First-principles data

Task: estimate the HSE06+D3 result for a 2D sheet of Pb$_2$KC$_2$O$_6$F (space group P6$_3$/mmc, #194) (layer count 2).
Answer: computed E$_g$ 4.44 eV
In experiments on bulk Pb2KC2O6F (P63/mmc), the band gap is 3.9 eV (UV-vis absorption edge).

Q: What does HISS give for the (110) surface of Ni$_3$Ti$_5$ (space group P4/mmm, #123) (thickness t = 4.2 Å)?
A: The computed E$_g$ is 0.00 eV.

Task: estimate the LDA result for the (110) surface of Al$_2$Co$_3$Nb (space group P4/mmm, #123) (thickness t = 7.8 Å) (remark: doubtful: it includes the strain energy of another functional's geometry).
Answer: E$_{surf}$ 2.74 J/m2

Task: estimate the PBEsol result for Be2Pr2GeO7 (space group P-421m) (remark: not the ground state).
Answer: mean atomic volume 11.6 Å^3/atom
When it is measured, the volume is 11.87 Å³/atom (diffraction).

Task: estimate the LDA result for the (001) surface of FeSeS (space group P2$_1$3, #198) (thickness t = 11.0 Å) (remark: doubtful: the result may owe much to the strain of another method's geometry).
Answer: computed E$_g$ 0.44 eV

Task: estimate the PBEsol result for the (0001) surface of Ni$_2$Se$_3$ (space group R$\bar{3}$c, #167) (thickness t = 7.8 Å).
Answer: vacuum work function 5.10 eV

Q: What does LDA give for Ta3W13 (space group Amm2) (remark: doubtful: it includes the strain energy of another functional's geometry)?
A: The formation enthalpy is -0.06 eV atom⁻¹.

Task: estimate the r²SCAN+D3(BJ)-ATM result for Ta substituting for Zn in wurtzite ZnSe (space group P63mc) (1 in 24) (remark: doubtful: the moment doesn't fit the electron count, so bands are partly filled on this k-mesh).
Answer: total magnetization of the cell 2.75 μB and largest single-site spin moment (m$_{max}$) 1.465 μB

Q: What does PBEsol give for Re substituting for Pd in Pd (space group Fm-3m) (12.5% Re) (remark: doubtful)?
A: The total magnetization of the cell is 0.848 μB.

Task: estimate the HISS result for the (100) surface of Ag$_2$MgGeS$_4$ (space group I$\bar{4}$, #82) (thickness t = 14.1 Å).
Answer: EA 4.44 eV

Q: What does PBEsol+DMFT give for aluminum substituting for gallium in GaCrSe$_3$ (space group P$\bar{1}$, #2) (1-in-6 replacement)?
A: The largest lasting magnetic moment of any d shell in the paramagnetic regime is 3.249 μB and the max. d-shell μ$_{inst}$ is 3.447 μB.

Q: What does vdW-DF3-opt2 give for NaAgGaAlO4 (space group I-4) (remark: doubtful: the cell and its end members may not have kept one structure)?
A: The alloy formation enthalpy from the I$\bar{4}$ parent compounds Ag$_2$GaAlO$_4$ and Na$_2$GaAlO$_4$ is 2.701 meV atom⁻¹.

Q: What does r²SCAN+rVV10 give for titanium substituting for vanadium (next to 1 Al, 7 Cr and 6 V) in AlCr$_5$V$_6$ (space group C2/m, #12) (1-in-12 replacement)?
A: The electronic density of states near the Fermi level (within about 0.4 eV) is 0.935 states/eV per atom.

Task: estimate the r²SCAN result for Ti substituting for V in VRuRhZn (space group F-43m) (1 in 8).
Answer: lattice parameter along the a axis 5.971 Å, mean distance between the dopant and its 8 nearest neighbours 2.615 Å and ΔV$_{atom}$/V$_{atom}$ 0.507 %

Q: What does r²SCAN+rVV10 give for antimony substituting for selenium (6-fold site) in Ge$_2$Se$_3$ (space group R$\bar{3}$m, #166) (1-in-21 replacement)?
A: The electronic density of states near the Fermi level (within about 0.4 eV) is 0.381 states/eV per atom.

Q: What does MS-B86bl give for Al$_3$Ir$_2$Mn (space group P4/mmm, #123)?
A: The electronic density of states near the Fermi level (within about 0.4 eV) is 0.309 states/eV per atom, the spin polarization P close to the Fermi level is -8.68 % and the largest single-site spin moment (m$_{max}$) is 2.576 μB.